DFT results

We ran HSE06@PBE on Cs2Sn2Cl3Br3 (space group P4mm, #99) and found that its computed smallest direct gap is 1.103 eV. When CsSnCl1.5Br1.5 (alloy, Pm-3m) is measured, the band gap is 2.26 eV (diffuse reflectance).
When Li9P2N (space group R-3m, #166) is calculated with HSE06@PBE, the computed smallest direct gap is 2.225 eV.
When CuAu-type InGaP2 (ε_biax = +2% in the (001) plane, all other strains zero) is calculated with DFT-LDA, the computed smallest direct gap is 0.732 eV. Measurements on unstrained Ga0.5In0.5P (alloy, F-43m) find a band gap of 1.92 eV (298 K, totally disordered alloy, near 1:1 Ga:In).
We ran HSE06@PBE on a free-standing 2D crystal of AgBiCl4 (with the lattice vectors of NaBiCl4) and found that its computed smallest direct gap is 3.057 eV.
When zinc-blende ZnS (space group F-43m, #216) (ε_biax = -3.6% in the (001) plane, all other strains zero) is calculated with GW (G0W0@LDA), the computed smallest direct gap is 3.675 eV. In the lab, unstrained ZnS (zinc blende, F-43m) shows a band gap of 3.7 eV.
We ran GGA-PBE on PbCd6HgSe8 (space group Pm, #6) (biaxially strained by +1% in the (001) plane) and found that its computed smallest direct gap is 0.841 eV.
When KYBiTaO6 (space group P4mm, #99) (with the lattice vectors of KLaBiTaO6) is calculated with GGA-PBE, the computed smallest direct gap is 2.102 eV.
When KBiHf2O6 (space group P4/mmm, #123) is calculated with HSE06@PBE, the computed smallest direct gap is 4.311 eV.
When PbGe3Se4 (space group Pm, #6) is calculated with GLLB-SC, the computed smallest direct gap is 1.552 eV.
When alpha-AlF3 (space group R-3c, #167) (biaxially strained by +1% in the (0001) plane) is calculated with HSE06@PBE, the computed smallest direct gap is 10.09 eV. Measurements on unstrained AlF3 (R-3c) find a band gap of 11.0 eV (approximate value).
We ran DFT-LDA on Ga2S2Te (space group I4_1md, #109) and found that its computed smallest direct gap is 2.035 eV.
We ran HSE06@PBE on Na3YBr6 (space group Fm-3m, #225) and found that its computed smallest direct gap is 4.153 eV.
We ran GGA-PBE on In2AlPAs2 (space group Cm) and found that its computed smallest direct gap is 0.809 eV.
We ran HSE06 hybrid DFT on SnGeSi10 (space group Cm) and found that its computed smallest direct gap is 0.858 eV.
We ran PW91 on Li2NbAsO6 (space group R3, #146) and found that its computed smallest direct gap is 2.771 eV.
When Ca2AlTaO6 (space group P4/mmm, #123) (with the lattice vectors of Pb2AlTaO6) is calculated with mBJ, the computed smallest direct gap is 3.632 eV.
When Cs2Cu2TiSe4 (space group P4_2/mcm, #132) (1 GPa) is calculated with r2SCANh, the computed smallest direct gap is 2.454 eV.
When Si8CGe7 (space group C2, #5) (biaxially strained by +0.75% in the (001) plane) is calculated with r2SCAN meta-GGA, the computed smallest direct gap is 0.687 eV.
We ran HSE06@PBE on H2Se (space group P4_2nm, #102) and found that its computed smallest direct gap is 4.606 eV.
When GeSi2N4 (space group Pm, #6) (1.5 GPa) is calculated with HSE06@PBE, the computed smallest direct gap is 5.458 eV.
When SnHf3O8 (space group P3m1, #156) is calculated with PBE0@PBE, the computed smallest direct gap is 6.401 eV.
When LaBiAl2O6 (space group P4_2/mcm, #132) (biaxially strained by -2% in the (001) plane) is calculated with HSE06@PBE, the computed smallest direct gap is 4.285 eV.
We ran DFT-LDA on Rb2CdF2Cl2 (space group P4/mmm, #123) and found that its computed smallest direct gap is 3.684 eV.
When rhombohedral CsGeBr3 (space group R3m, #160) (ε_biax = +2% in the (0001) plane, all other strains zero) is calculated with WC, the computed smallest direct gap is 1.677 eV.